DFT results

With PBEsol, we obtain for Al1 Mn1 Ni1 W1 in #216 a volume of 12.5 Å³ per atom. Calculations on Hf6 Se3 Te1 in #38 with SCAN+rVV10 yield a volume of 22.0 Å³ per atom. With PET-OMat-S (machine-learned potential), we obtain for zinc-blende aluminum nitride a volume of 10.7 Å³ per atom. In the lab, AlN (P63mc) shows a volume of 10.43 Å³/atom (diffraction). Calculations on Nb2 Ru1 Ta1 in #216 with r²SCAN+rVV10 yield a volume of 16.5 Å³ per atom. With SCAN, we obtain for Hg1 Rb1 Te1 Tl1 in #216 a volume of 35.5 Å³ per atom. With PBEsol, we obtain for Be1 Na1 P1 in #129 a volume of 15.5 Å³ per atom. Calculations on Ac1 Ag2 B1 S2 Se2 in #5 with r²SCAN yield a volume of 21.6 Å³ per atom. Calculations on Si2 Ta1 Ti1 in #38 with rev-vdW-DF2 yield a volume of 15.0 Å³ per atom. With vdW-DF3-opt1, we obtain for Hf1 Sc1 Zn2 in #225 a volume of 17.5 Å³ per atom. Calculations on InAl2NAs2 in Cm with r²SCAN+SOC yield a volume of 19.3 Å³ per atom. Calculations on Al1 Cu1 Ir1 Nb1 in #216 with PBEsol yield a volume of 14.4 Å³ per atom. With LDA, we obtain for Hf1 S5 Se1 Ti2 in #156 a volume of 18.9 Å³ per atom.